DFT results

crystal, space group, system, functional, remark, result, experimental value
Cu4TiSe4, "I-42m, tetragonal", -, r2SCAN+rVV10, -, ΔEf -0.56 eV/atom, -
B2 YAl, -, -, DFT-r2SCAN, -, bulk modulus B0 66 GPa, -
Ba5Au4, "Cmce, orthorhombic", "gap: HSE06, wavelength: 248, period: 100, width: 30, height: 150", "Meep, on PBEsol", -, wire grid polarizer contrast ratio at 248 nm 23.6 dB; transmittance of the wire-grid polariser at a wavelength of 248 nm 44 %, -
Mg2Zn3SeS4, "I-4m2, tetragonal", -, ensemble Monte Carlo (on r2SCAN's valleys corrected by HSE06), -, mean electron velocity over the first 50 nm of travel (E = 100 kV/cm) 1.77 10⁷ cm/s; electron drift velocity under an applied field of 100 kV/cm 1.79 10⁷ cm/s, -
KZr2Te4, "R-3m, rhombohedral", -, optB86b-vdW, -, cell volume per atom 30.3 Å³ per atom, -
chalcopyrite BeSnAs2, -, -, Boltzmann equation in r2SCAN+rVV10, -, "proportion of κL due to wave-like phonon tunnelling at 300 K (Boltzmann equation, r2SCAN) 0.00 %; ratio of largest to smallest principal lattice thermal conductivity at 300 K from the phonon Boltzmann equation at the r²SCAN level 1.14; lowest principal lattice thermal conductivity at 300 K from the phonon Boltzmann equation with r2SCAN force constants 23.02 W/m-K; ⟨Γ/ω⟩ (phonon BTE, r2SCAN, 300 K) 0.30 %; direction-averaged lattice thermal conductivity κL at 300 K from dispersion-corrected r2SCAN 25.2 W/m-K", -
β-Ga2Se3, Cc, -, r2SCAN+rVV10, -, calculated energy band gap 1.63 eV, "band gap = 1.96 eV (β, 300 K, indirect, electroabsorption)"
SnGe2O6, "Pbcn, orthorhombic", -, DFT-r2SCAN, -, net magnetization 0.00 μ_B/atom, -
MnBr2, "P-3m1, trigonal", -, r2SCAN+U+rVV10, -, "degree of cancellation of the positive thermal expansivity contribution by negative-γ phonon modes at T = 300 K (Hubbard-corrected r2SCAN) 0.00 %; α²E, the squared average linear expansion coefficient (r2SCAN+U with dispersion correction, 300 K) times the Young modulus 15.8 J/(m³ K²)", -
HfFeAl, Cmcm, -, DFT-r2SCAN, -, ΔEf -0.39 eV/atom, -
Cu2ZnSiSe4, I-42m, -, r2SCAN+rVV10, -, cell volume per atom 20.8 Å³ per atom, -
Tb2TiO5, "Pnma, orthorhombic", -, r2SCANh, 4f levels left out, calculated energy band gap 4.88 eV, -
(0001) BiCrTeO6 surface, "P-31c, trigonal", -, DFT-r2SCAN, -, VBM depth below vacuum 4.53 eV, -
AgBi3, "R-3m, rhombohedral", -, r2SCAN+rVV10, -, ΔEf 0.13 eV/atom, -
ErFe2Ge2, I4/mmm, -, r2SCAN+DMFT at 600 K with a fixed double counting, 4f levels left out, visible light transmittance of a 10 nm metal film (DMFT) 28 %; calculated paramagnetic-state gap in the dynamical mean-field theory calculation of optical properties 0.0 eV; ratio of DMFT to DFT optical spectral weight up to 0.5 eV 68 %; α(5000 nm) from DMFT 22.8 per μm; reflectance at a wavelength of 5000 nm from dynamical mean-field theory 80 %; DMFT solar absorptance of a flat surface 48 %, "band gap = 0 eV (metallic, no gap)"
(10-11) Ta3SiN2 surface, "P6_3/mmc, hexagonal", -, DFT-r2SCAN, -, surface energy per unit area 1.46 J m⁻², -